Lattice constant a: calculated and measured

Ba3MnTa2O9 (P-3m1): calculated: PBE+U 5.873 Å | expt.: 5.823 Å (300 K, powder X-ray diffraction); 5.814 Å (perovskite, ceramic)
CaMg2Ni9 (R-3m): calculated: DFT (PBE) 4.851 Å | expt.: 4.905 Å (PuNi3 type); 4.925 Å (LaMg2Ni9 type)
Ca3InN (Pm-3m): calculated: r2SCAN meta-GGA 4.924 Å | expt.: 4.986 Å (cubic)
delafossite AgCoO2 (R-3m): calculated: DFT (PBE) 2.848 Å | expt.: 2.873 Å (3-layer polytype, powder)
ScRuSi (P-62m): calculated: r2SCAN meta-GGA 6.895 Å; DFT (PBEsol) 6.855 Å | expt.: 6.878 Å (hexagonal Fe2P-type (ZrNiAl-type), 300 K, powder XRD); 6.851 Å
NiN2O6 (Pa-3): calculated: DFT (PBE) 7.5 Å; DFT (PBEsol) 7.352 Å | expt.: 7.31 Å (diffraction)
Ti2Co (Fd-3m): calculated: DFT (PBEsol) 11.07 Å; r2SCAN meta-GGA 11.16 Å | expt.: 11.278 Å (295 K, powder XRD)
Ba2Ag2CoO2Se2 (I4/mmm): calculated: r2SCAN meta-GGA 4.177 Å; DFT (PBEsol) 4.029 Å | expt.: 4.215 Å (298 K, time-of-flight powder neutron diffraction)